Calculated properties

SrN6 [P21/m] / vdW-DF3-opt2 / volume: 14.1 Å^3/atom
Ca4PtAg [C2/c], (001)-plane biaxial strain: +0.8% / r2SCAN meta-GGA / volume: 30.3 Å^3/atom
Al6P4SbAs [C222] / HSE06 hybrid DFT / volume: 22.2 Å^3/atom
CsRb3Cu2Sn2 [Pm], (010)-plane biaxial strain: +1% / PET-OMat-S (machine-learned potential) / volume: 41.9 Å^3/atom
Cd2GaBiO6 [R3] / GGA-PBEsol / volume: 12.3 Å^3/atom
TaVPt4Ni2 [C222] / PET-OMat-S (machine-learned potential) / volume: 14.4 Å^3/atom
YNiPb [P63/mmc] / r2SCAN meta-GGA / volume: 21.3 Å^3/atom
Ni4AgSe8 [F-43m] / GGA-PBEsol / volume: 19.6 Å^3/atom
Cd2Zn2SeTe3 [Fmm2] / GGA-PBEsol / volume: 29.4 Å^3/atom
Sr2AgHgBi2 [P3m1], (0001)-plane biaxial strain: -1.5% / MACE-MPA-0 (machine-learned potential) / volume: 32.0 Å^3/atom
Pd2Sn3 [P63/mmc], (10-10)-plane biaxial strain: -3% / r2SCAN meta-GGA / volume: 21.0 Å^3/atom
AlGa4PAs4 [R3m] / r2SCAN meta-GGA / volume: 22.3 Å^3/atom
fcc Rh / GGA-PBEsol / volume: 13.5 Å^3/atom [experiment: volume 13.75 Å³/atom (diffraction)]
Sn3Ge12Si [R3m], (0001)-plane biaxial strain: -0.8% / r2SCAN meta-GGA / volume: 24.6 Å^3/atom
SrScO3 [Pm-3m] / DFT-LDA / volume: 13.1 Å^3/atom
RuPt4NiSi4 [Amm2], +1% strain applied along the [100] axis / PET-OMat-S (machine-learned potential) / volume: 14.5 Å^3/atom
WPt2Co [Cmcm] / MACE-MPA-0 (machine-learned potential) / volume: 14.3 Å^3/atom
Sn2SiGe2 [Cm] / r2SCAN meta-GGA / volume: 26.7 Å^3/atom
BaCaCdSb2 [Cmc21] / GGA-PBEsol / volume: 32.0 Å^3/atom
InGa3N3Sb [Cm], +2.4% biaxial strain in the (001) plane / r2SCAN meta-GGA / volume: 19.1 Å^3/atom
CH7Ga3O [P-1] / r2SCAN+D3(BJ) / volume: 14.4 Å^3/atom
V5OsSi2 [P-4m2] / GGA-PBEsol / volume: 12.6 Å^3/atom
Sb2Ga2P3As [P3m1] / GGA-PBEsol / volume: 24.4 Å^3/atom
body-centered cubic Li / r2SCAN-L / volume: 18.1 Å^3/atom [experiment: volume 21.05 Å³/atom (20 K, diffraction)]
ScAsSb [P4/nmm] / HSE12s+SOC / volume: 22.7 Å^3/atom
Zn4Te3S [Amm2] / GGA-PBEsol / volume: 26.9 Å^3/atom
C9H5N [P-1], at 3 GPa / r2SCAN+D4 / volume: 9.2 Å^3/atom [experiment: C9H5N (P-1) at ambient pressure: volume 11.57 Å³/atom (173 K, diffraction)]
Zr3NbSe8 [P-6m2] / rev-vdW-DF2 / volume: 23.9 Å^3/atom
Pb4SrTe5 [R-3m] / PET-MAD-S 1.6 (machine-learned potential) / volume: 35.5 Å^3/atom
NpAsS [P4/nmm] / PET-OMat-S (machine-learned potential) / volume: 20.1 Å^3/atom
ZrWSnS6 [P3m1] / rev-vdW-DF2 / volume: 20.9 Å^3/atom
In3GaN2As2 [Cm] / r2SCAN meta-GGA / volume: 19.9 Å^3/atom